First-principles data

tetragonal InMgSc3 in I4mm / r2SCAN+rVV10 / largest atomic magnetic moment 0.42 Bohr magnetons / magnetization 0.10 T / spin polarization ratio at the Fermi energy (absolute value) 8 %
monoclinic As4Hf3Ni4 (1 0 -1) surface in Pm, non-spin-polarized / DFT (r2SCAN) / γ_surf 1.46 J/m²
orthorhombic AlAsSeZn in Pmn2_1 / DD-r2SCANH with spin-orbit coupling / calculated electronic band gap 2.76 eV
monoclinic BiSb3Se6 in P2_1/m / r2SCAN+rVV10 / volume 27.9 A^3/atom
MgB9N in R-3m, interstitial Fe / r2SCAN, against HSE06's band edges / donor CTL below the CB minimum 1.12 eV / deepest defect level measured from the nearest band edge 1.12 eV
monoclinic Ag2S3Si in P2_1/c / r2SCAN+rVV10 / bulk modulus K 47 GPa
KSrVO4 in Pnma, (111) surface / DFT (r2SCAN) / γ_surf 0.62 J/m²
tetragonal Ga3Rh4Y in P4/mmm / DFT (r2SCAN) / modulus of elasticity in shear 67 GPa / Young's modulus 178 GPa
monoclinic Ca2O8V3 in C2/m / r2SCAN+U / OH adsorption free energy -0.12 eV / oxygen evolution overpotential η 1.69 V / reaction Gibbs energy ΔG of the OH-to-O step 0.61 eV
rhombohedral Br8In6Sn (10-11) surface in R-3 / r2SCAN+rVV10 / γ_surf 0.16 J/m²
Lu2Ni2Al in Immm, (013) surface, no spin / DFT (r2SCAN) / electron work function 3.56 eV
rhombohedral Mg17MoO27Zn9 in R3m / DFT (r2SCAN) (remark: the magnetic order is undecided) / largest atomic magnetic moment 1.22 Bohr magnetons / magnetization 0.05 T / min(E_non-FM) − EFM 0.0 meV per magnetic atom
cubic B3Co10Sn in Fm-3m / DFT (r2SCAN) / bulk modulus K 222 GPa
hexagonal GaPt2Si2 in P6_3/mmc / DFT (r2SCAN) / E_form -0.64 eV atom⁻¹
HgSnS in P21/m / r2SCAN+rVV10 / volume 27.5 A^3/atom
Sc5O6 in C2/m / r2SCAN+rVV10 / modulus of elasticity in shear 108 GPa / Young's modulus 268 GPa
monoclinic CsI4Sb (1 0 -1) surface in C2/c / r2SCAN+rVV10 / γ_surf 0.21 J/m²
orthorhombic CuGaPd3 (3 1 1) surface in Cmmm / DFT (r2SCAN) / γ_surf 1.48 J/m²
C2Hf3In MAX phase / DFT (r2SCAN) / E_surf for the lowest-energy termination of the most easily formed face in the C-rich limit 0.89 J/m² / Φ (lowest-energy face, lowest-energy termination, C-rich limit) 4.22 eV
monoclinic P4Pa3Pd7 in C2/m / DFT (r2SCAN) / density ρ 10.97 g/cm^3 / energy above the convex hull of competing phases 10 meV/atom / cohesion energy 5.27 eV atom⁻¹ / D(EF) 0.78 per eV per atom
monoclinic CdCuGaS3 (1 1 -2) surface in Cm / DFT (r2SCAN) / γ_surf 0.54 J/m²
PtCr2O8 in C2/m / r2SCAN+D4 / bulk modulus K 34 GPa
Ce4SnSb2 in I-42d / r2SCAN+rVV10 / volume 31.5 A^3/atom
trigonal AlLi4Mg in P3m1 / r2SCAN+rVV10 / bulk modulus K 26 GPa
cubic AlBaH6Na in F-43m / DFT (r2SCAN) / modulus of elasticity in shear 21 GPa / Young's modulus 51 GPa
ZrTiMo in I4mm, (110) surface, slab: large / BEEF-vdW, on RPBE's structures / adsorption energy ΔE_H calculated with the BEEF-vdW functional -0.93 eV
CaCu5-type Fe5Th (10-10) surface / DFT (r2SCAN) / O adsorption energy (r2SCAN) -2.992 eV
monoclinic GdNbO4 in C2/c / hybrid DFT (HSE06) / calculated electronic band gap 5.22 eV; vs lab value: optical gap = 4.93 eV (from a fit that allows for excitons, at an unstated temperature, by diffuse reflectance, on a powder)
BaW2O6 in C2/m / DFT (r2SCAN) / self-trapped electron level depth 1.04 eV / self-trapping energy EST for electrons 0.44 eV / self-trapping energy EST of an electron polaron on a metal or metalloid atom 0.44 eV
orthorhombic N4ZnZr6 in Cmcm / DFT (r2SCAN) / modulus of elasticity in shear 110 GPa / Young's modulus 277 GPa
Sc6WO12 in R-3 / DFT (r2SCAN) / magnetic moment 0.00 μB/atom
Bi4O4S3 in Amm2 / DFT (r2SCAN) / magnetic moment 0.00 μB/atom